Computed values

According to DFT (PBEsol), Rb3KIn4Sb4H4 (R3m) has an average volume per atom of 29.1 Å^3/atom. Experimentally, In2Au (Fm-3m) has a volume of 22.91 Å³/atom (diffraction). At the GAM level, In$_{2}$Au (I4/mcm) shows an average volume per atom of 24.0 Å^3/atom. At the rVV10 level, TaHfSe$_{2}$Te$_{2}$ (P2/m) shows an average volume per atom of 26.9 Å^3/atom. According to MACE-MPA-0+D3(BJ) (machine-learned potential), H₂AlCl₅ (P1) (remark: doubtful: it relaxed to a cell whose proportions differ from the given one's by over 8%) has an average volume per atom of 24.5 Å^3/atom. According to MACE-MPA-0 (machine-learned potential), In$_{4}$Al$_{2}$N$_{5}$As (Cm) has an average volume per atom of 15.7 Å^3/atom. According to HSE03, Pt$_{2}$V$_{3}$Ti$_{3}$ (R32) has an average volume per atom of 14.6 Å^3/atom. At the mBEEF level, AlAu$_{2}$Y$_{3}$ (P4/mmm) shows an average volume per atom of 23.2 Å^3/atom. According to rev-vdW-DF2, Ga$_{2}$InTe$_{3}$ (C2/m) has an average volume per atom of 32.2 Å^3/atom. According to DFT (PBEsol), Pd$_{9}$TaCd$_{2}$ (P4/mmm) has an average volume per atom of 15.3 Å^3/atom. According to DFT (PBEsol), Ba2In5Al2Ga (P-4m2) has an average volume per atom of 26.5 Å^3/atom. According to MACE-MPA-0 (machine-learned potential), La4PdSeS2 (P2/m) has an average volume per atom of 27.0 Å^3/atom. According to HSE06 hybrid DFT, Mg$_{6}$Hg$_{3}$SeS$_{5}$Te$_{3}$ (P31m) has an average volume per atom of 27.2 Å^3/atom. According to PET-OMat-S (machine-learned potential), Zr$_{3}$HfLi$_{2}$N$_{6}$ (Cm) has an average volume per atom of 11.9 Å^3/atom. At the DFT (PBEsol) level, Cu12Al3Ag (C2/m) (remark: doubtful: it relaxed to a cell whose proportions differ from the given one's by over 8%) shows an average volume per atom of 12.2 Å^3/atom. According to PET-OMat-S (machine-learned potential), Co$_{6}$Ti$_{5}$Sc (Immm) has an average volume per atom of 13.6 Å^3/atom. In the lab, TaN (P63/mmc) shows a volume of 9.89 Å³/atom (diffraction). According to HSE12s, TaN (P6$_{3}$/mmc) has an average volume per atom of 10.4 Å^3/atom.